Calculated properties

Q: What does r2SCAN give for a two-dimensional crystal of Re2WS3Se3 (remark: doubtful)?
A: The ionization potential (IP) is 4.7 eV.

Q: What does PBEsol give for InAgSe2 [P3m1] (remark: doubtful)?
A: The average electron speed at the Fermi level is 2.521 10⁵ m/s.

Q: What does PBEsol give for Al5BN6 [P3m1] (P = 10 GPa)?
A: The electron band mass is 0.39 mₑ.

Task: estimate the revPBE result for ordered Pd2Ge0.5Si0.5 [P-6m2].
Answer: calculated bandgap energy 0.0 eV

Task: estimate the PBE result for Al3Ga3AsP5 [P1] (P = 2 GPa).
Answer: electron band mass 0.42 mₑ

Q: What does PET-MAD-S 1.6 (machine-learned potential) give for B20 CoSi [P2_13] (remark: without LO-TO splitting)?
A: The highest Γ-point phonon frequency is 440 cm-1.
Experiment gives it a highest zone-centre phonon of 423.4 cm⁻¹ (B20 cubic, single crystal, 40 K, inelastic neutron scattering).

Q: What does HSE03 give for a two-dimensional crystal of BiSbSeTe2 (in the InSbSeTe2 lattice)?
A: The calculated bandgap energy is 1.1 eV.

Q: What does WC give for GaInSbAs3 [P3m1] (in the InGaAlAs3 lattice)?
A: The average DOS within approximately ±0.2 eV of the Fermi level is 0.486 states/eV per atom.